Computed values

r²SCAN+D3(BJ) predicts that the (100) surface of TaAsO5 (P4/n, no. 85) (d_slab = 16.6 Å) has a calculated band-gap energy of 3.06 eV.
Experimentally, Cu2GeS3 (Cc) has a band gap of 1.65 eV (powder, 295 K, quantum-efficiency edge). DFT-HSE06 predicts that Cu2GeS3 (copper germanium sulfide) (Cmc2_1, no. 36) has a calculated band-gap energy of 1.65 eV.